Computed values

With GAM, we obtain for In$_{6}$AlAs$_{6}$Sb (R3m) (under 4 GPa) (remark: without LO-TO splitting) a highest Γ-point phonon frequency of 353 cm-1. With r2SCAN, we obtain for AlB$_{4}$N$_{3}$P$_{2}$ (R3m) (biaxially strained by -3% in the (0001) plane) (remark: without LO-TO splitting) a highest Γ-point phonon frequency of 1106 cm-1. Calculations on V$_{2}$CSn MAX phase with HISS (remark: without LO-TO splitting) yield a highest Γ-point phonon frequency of 694 cm-1. Calculations on CsRbSn2O3 (R-3m) with SevenNet-l3i5 (machine-learned potential) (remark: without LO-TO splitting) yield a highest Γ-point phonon frequency of 589 cm-1. With r2SCAN+D3(BJ)-ATM, we obtain for Th$_{2}$NAsO (P3m1) (biaxially strained by +1% in the (0001) plane) (remark: without LO-TO splitting) a highest Γ-point phonon frequency of 495 cm-1. With PBEsol, we obtain for Cd$_{4}$Zn$_{3}$S$_{5}$Te$_{2}$ (R3m) (under 4.5 GPa) (remark: without LO-TO splitting) a highest Γ-point phonon frequency of 342 cm-1. Calculations on Li$_{2}$Tl$_{2}$STe$_{3}$ (C2) with MACE-MPA-0 (machine-learned potential) (remark: without LO-TO splitting) yield a highest Γ-point phonon frequency of 343 cm-1. Calculations on CuTlGeS$_{4}$ (I$\bar{4}$) (using the CuInGeS$_{4}$ cell parameters) with PBEsol (remark: without LO-TO splitting) yield a highest Γ-point phonon frequency of 376 cm-1. With PBEsol, we obtain for Cs$_{2}$ThAu$_{2}$Te$_{4}$ (C2/m) (remark: without LO-TO splitting) a highest Γ-point phonon frequency of 156 cm-1. With PET-MAD-S 1.6+D3(BJ) (machine-learned potential), we obtain for La$_{2}$WN$_{4}$ (Fddd) (remark: without LO-TO splitting) a highest Γ-point phonon frequency of 879 cm-1. With r2SCAN, we obtain for LaPdO4 (P-1) (remark: doubtful: the cells may be in different spin or electronic states, so their differences needn't come from the stated change; without LO-TO splitting) a highest Γ-point phonon frequency of 929 cm-1. With r2SCAN+D3(BJ), we obtain for stannic sulfide (R$\bar{3}$m) (remark: without LO-TO splitting) a highest Γ-point phonon frequency of 362 cm-1. Experimentally, SnS2 (P-3m1) has a highest zone-centre phonon of 339 cm⁻¹ (single crystal, room-temperature far-infrared reflectivity). With r2SCAN, we obtain for Ir2Cd3 (P-3m1) (remark: without LO-TO splitting) a highest Γ-point phonon frequency of 216 cm-1. Calculations on Sr$_{2}$Ir$_{3}$Au (R$\bar{3}$m) with PET-OMat-S (machine-learned potential) (remark: without LO-TO splitting) yield a highest Γ-point phonon frequency of 178 cm-1. Calculations on B2 PdIn (uniaxial strain ∥ [110]: -1.6%) with SevenNet-l3i5 (machine-learned potential) (remark: without LO-TO splitting) yield a highest Γ-point phonon frequency of 127 cm-1. Calculations on Mg$_{2}$Cd$_{2}$HgSeTe$_{4}$ (Cm) (biaxially strained by -2% in the (010) plane) with r2SCAN (remark: without LO-TO splitting) yield a highest Γ-point phonon frequency of 290 cm-1. Calculations on CuAgZnSiSe$_{4}$ (I$\bar{4}$) with HSE06 (remark: without LO-TO splitting) yield a highest Γ-point phonon frequency of 415 cm-1. Calculations on ZrTiSi (P$\bar{6}$2m) with PET-OMat-S (machine-learned potential) (remark: without LO-TO splitting) yield a highest Γ-point phonon frequency of 421 cm-1. Calculations on Cu$_{2}$TlGaSe$_{4}$ (I$\bar{4}$2m) with PBEsol (remark: without LO-TO splitting) yield a highest Γ-point phonon frequency of 249 cm-1. With LDA, we obtain for Y$_{2}$AgO$_{2}$ (I4/mmm) (remark: without LO-TO splitting) a highest Γ-point phonon frequency of 550 cm-1. With r2SCAN, we obtain for distrontium divanadate (C2/m) (remark: without LO-TO splitting) a highest Γ-point phonon frequency of 921 cm-1. With r2SCAN, we obtain for BaYSe$_{2}$F (P4/mmm) (biaxially strained by -3% in the (001) plane) (remark: without LO-TO splitting) a highest Γ-point phonon frequency of 410 cm-1. Calculations on Ta$_{3}$Cu$_{2}$ (I4/mmm) (under 4 GPa) with r2SCAN (remark: without LO-TO splitting) yield a highest Γ-point phonon frequency of 211 cm-1. With r2SCAN, we obtain for Ag2SnSTe2 (Cmc21) (remark: without LO-TO splitting) a highest Γ-point phonon frequency of 279 cm-1. With PBEsol, we obtain for GaAlS$_{3}$ (Cc) (uniaxial strain ∥ [001]: +1.5%) (remark: without LO-TO splitting) a highest Γ-point phonon frequency of 491 cm-1. Calculations on IrPTe (P2$_{1}$3) with r2SCAN (remark: without LO-TO splitting) yield a highest Γ-point phonon frequency of 385 cm-1. With CHGNet 0.3.0 (machine-learned potential), we obtain for InGaAl2N4 (I-4) (remark: without LO-TO splitting) a highest Γ-point phonon frequency of 627 cm-1. Calculations on Ba$_{3}$OS$_{2}$ (P$\bar{3}$m1) with MACE-MPA-0 (machine-learned potential) (remark: without LO-TO splitting) yield a highest Γ-point phonon frequency of 295 cm-1. With SevenNet-0 (machine-learned potential), we obtain for Sr$_{2}$CuInO$_{3}$S (P4/nmm) (biaxially strained by +0.8% in the (001) plane) (remark: without LO-TO splitting) a highest Γ-point phonon frequency of 583 cm-1. With HSEsol, we obtain for Sr$_{2}$ScAg$_{3}$ (P4/mmm) (remark: without LO-TO splitting) a highest Γ-point phonon frequency of 166 cm-1. Calculations on α-Sn (Fd-3m) (-0.5% biaxial strain in the (110) plane) with LDA (remark: without LO-TO splitting) yield a highest Γ-point phonon frequency of 195 cm-1. Measurements on Sn (alpha (diamond cubic), Fd-3m) find a highest zone-centre phonon of 196.7 cm⁻¹ (film, 300 K, Raman mapping). With r2SCAN, we obtain for Cu$_{2}$ZnBr$_{4}$ (I$\bar{4}$2m) (remark: without LO-TO splitting) a highest Γ-point phonon frequency of 206 cm-1.